Computed values

In experiments on unstrained RuSi (P213), the band gap is 0.31 eV (activated resistivity). Within PBE, B20 RuSi (+3% biaxial strain in (001), no Poisson relaxation) (remark: doubtful: the gap is so narrow that the bands may be crossed or inverted) is found to have a calculated smallest direct gap of 0.290 eV.
Within HSEsol, Rb$_2$PtC$_2$ [P$\bar{3}$m1] is found to have a calculated smallest direct gap of 1.704 eV.
Within HSE06, AgCuGa$_2$Se$_4$ [I$\bar{4}$] is found to have a calculated smallest direct gap of 1.298 eV.
In experiments on unstrained LaAlO3 (perovskite, R-3c), the band gap is 5.6 eV. cubic LaAlO$_3$ [Pm$\bar{3}$m] (+1.2% (111) biaxial strain) was studied in PBEsol, where its calculated smallest direct gap equals 3.413 eV.
As measured, AlSb (F-43m) at ambient pressure has a smallest direct gap of 2.3 eV (300 K). Within LDA, wurtzite AlSb [P63mc] (at 0.5 GPa) is found to have a calculated smallest direct gap of 0.865 eV.
ordered In$_{0.5}$Ga$_{0.5}$P$_{0.5}$As$_{0.5}$ [R3m] (+0.5% (0001) biaxial strain) was studied in HSE06, where its calculated smallest direct gap equals 0.699 eV.
ordered MgSn$_{0.5}$Si$_{0.5}$O$_3$ [R3] (+3% biaxial strain in (0001), no Poisson relaxation) was studied in r²SCAN, where its calculated smallest direct gap equals 3.944 eV.
Within HSE06@PBE, ordered AlTe$_{0.5}$Se$_{0.25}$S$_{0.25}$ [P3m1] (pressure: 2 GPa) is found to have a calculated smallest direct gap of 1.917 eV.
As measured, AlP (zincblende, F-43m) at ambient pressure has a smallest direct gap of 3.63 eV (at zone centre, extrapolated to 0 K). Within HSE06@PBE, wurtzite AlP (pressure: 1 GPa) is found to have a calculated smallest direct gap of 3.267 eV.
As measured, Al2O3 (sapphire, R-3c) has a band gap of 9.0 eV (300 K). Within HSE06@PBE, kappa-Al$_2$O$_3$ is found to have a calculated smallest direct gap of 6.698 eV.
Experiment gives LiNbO3 (R3c) a smallest direct gap of 3.9 eV (single crystal, 298 K, direct transition). Within PBE0@PBE, cubic LiNbO$_3$ is found to have a calculated smallest direct gap of 5.038 eV.
Within PBE, In5GaP6 [Pm] (-4.5% uniaxial strain along [010]) is found to have a calculated smallest direct gap of 0.615 eV.
LiLaV$_2$O$_7$ [I$\bar{4}$m2] (lattice fixed to that of LiLaNb$_2$O$_7$) was studied in AM05, where its calculated smallest direct gap equals 0.463 eV.
When WO3 (P21/c) is measured, the smallest direct gap is 3.5 eV (direct optical gap, photoelectrochemical). tetragonal WO$_3$ [P4/ncc] was studied in RPBE, where its calculated smallest direct gap equals 0.800 eV.
Within PBEsol, HfMoO5 [Pmn21] (at 2 GPa) is found to have a calculated smallest direct gap of 0.784 eV.
Within PBE+D3(BJ), ordered AlP$_{0.2}$As$_{0.4}$Sb$_{0.4}$ [Cm] (ε = +2.4% along [001], all other strain components zero) is found to have a calculated smallest direct gap of 1.049 eV.